Simulation summary

formula; space group; case; method; calculated smallest direct gap [eV]; experimental value
hexagonal BN; P-6m2; atomically thin sheet, thickness of 3 layers; non-SCC DFTB+LJ (tight binding); 3.935; BN (hexagonal (layered), P63/mmc): smallest direct gap 6.42 eV (film, 300 K, photocurrent excitation spectroscopy)